Calculated properties

r2SCAN+rVV10 gives CdLi$_{2}$SiTe$_{4}$ in I-4, no. 82 a mass density of 4.53 g/cm^3 and a cohesive energy per atom of 3.03 eV per atom.
In the lab, La2MnNiO6 (P21/c) shows a saturation moment per atom of 0.42 μB (polycrystal, magnetization at 5 K). r2SCAN+U predicts that La$_{2}$MnNiO$_{6}$ in P-1, no. 2 has a magnetization M of 0.17 μB per atom.
r2SCAN gives Fe$_{4}$Rh$_{3}$Ru$_{5}$Sn$_{4}$ in P-43m, no. 215 a magnetization M of 1.18 μB per atom.
r2SCAN+rVV10 predicts that AuCuSe$_{5}$Ta$_{2}$ in P2$_{1}$/m, no. 11 (non-spin-polarized) has a formation energy of -0.65 eV per atom.
r2SCAN gives AgIn$_{2}$Y$_{2}$ in P6$_{3}$/mmc, no. 194 a theoretical band gap of 0.00 eV.
r2SCAN gives VPO5 in C2/c a B$_{0}$ of 135 GPa.
r2SCAN+rVV10 gives SmAgUO5 in P21/c a formation energy of -2.93 eV per atom.
r2SCAN+rVV10 gives Se$_{6}$Sn$_{2}$Zr in C2/m, no. 12 a mass density of 5.63 g/cm^3, an energy above the convex hull of competing phases of 43 meV per atom and a cohesive energy per atom of 4.01 eV per atom.
r2SCAN+rVV10 predicts that Ag5TiS4 in P-1 has a formation energy of -0.43 eV per atom.
r2SCAN predicts that Ba$_{2}$GaSe$_{3}$ in Cmce, no. 64 has a formation energy of -1.76 eV per atom.
r2SCAN predicts that the (20-1) surface plane of Fe$_{3}$Mn$_{2}$O$_{24}$Sr$_{4}$Y$_{4}$Zr$_{3}$ in Cc, no. 9 has a surface energy per unit area of 1.26 J/m^2.
r2SCANh gives HfO$_{6}$WZn in Pbcn, no. 60 a magnetization M of 0.00 μB per atom.
r2SCAN gives Ca$_{3}$La$_{2}$N$_{4}$ in Cc, no. 9 a magnetization M of 0.00 μB per atom.
r2SCAN gives Ca$_{3}$Se$_{5}$Si in P-1, no. 2 a theoretical minimum direct band gap of 1.99 eV.
r2SCAN predicts that CaN$_{2}$NiSn in Pm, no. 6 has a cell volume per atom of 12.7 Å³/atom.
r2SCAN+rVV10 predicts that AuGeP in P2$_{1}$/c, no. 14 has a B$_{0}$ of 96 GPa.
r2SCAN predicts that Mo$_{2}$N$_{3}$Ta in C2/m, no. 12 has a mass density of 10.09 g/cm^3, a cohesive energy per atom of 6.24 eV per atom and a DOS at the Fermi level of 0.335 per eV per atom.
r2SCAN gives N$_{2}$TiY$_{2}$ in P2$_{1}$/m, no. 11 a formation energy of -1.46 eV per atom.
r2SCAN+rVV10 predicts that Sn2SiO6 in P4222 has a cell volume per atom of 12.1 Å³/atom.
r2SCAN gives the (021) surface plane of O$_{3}$PRb in Cmcm, no. 63 (remark: perhaps lowered by a distortion) a surface energy per unit area of 0.37 J/m^2.
When ZnAl2Se4 (I-4) is measured, the band gap is 3.5 eV (single crystal, 298 K). HSE06 predicts that ZnAl2Se4 in P-3m1 has a theoretical minimum direct band gap of 0.99 eV.
r2SCAN+rVV10 gives AlMnPS$_{3}$Si in P3m1, no. 156 a cell volume per atom of 20.0 Å³/atom.
diffusion Monte Carlo on cohesion (with LDA's fixed nodes) predicts that low-temperature AsLi$_{3}$O$_{4}$ has a diffusion Monte Carlo cohesive energy of 4.53 eV per atom.
r2SCAN+U gives InO$_{3}$Ti in P2$_{1}$/c, no. 14 a cell volume per atom of 14.1 Å³/atom.